We ran DFT-r2SCAN on La2Mn2Si2N (space group P42/nmc) and found that its computed Eg is 0.00 eV. When silver indium sulfide (space group R3̄m) is calculated with r2SCANh, the computed Eg is 1.01 eV. In experiments on AgInS2 (phase not stated), the band gap is 1.9 eV. When iridium trioxide (space group Pnma) is calculated with r2SCAN+rVV10, the computed Eg is 0.00 eV. We ran DD-r2SCANH with spin-orbit coupling on NaLuSe₂ (space group R3̄m) and found that its computed Eg is 3.17 eV. When GaAlO₃ (space group R3c) is calculated with DFT-HSE06, the computed Eg is 5.88 eV. Measurements on GaAlO3 (alloy, R-3c) find a band gap of 6.45 eV (film, XPS energy-loss onset). When Cs4AuSbCl10 (space group P4/mmm) is calculated with HSE06 with spin-orbit coupling, the computed Eg is 0.45 eV. When KPtIO₆ (space group P312) is calculated with G0W0 with spin-orbit coupling, the computed Eg is 4.12 eV. We ran DFT-HSE06 on weissbergite (TlSbS2) (space group P-1) and found that its computed Eg is 1.88 eV. As measured, TlSbS2 (P-1) has a band gap of 1.54 eV (300 K, indirect, electroabsorption).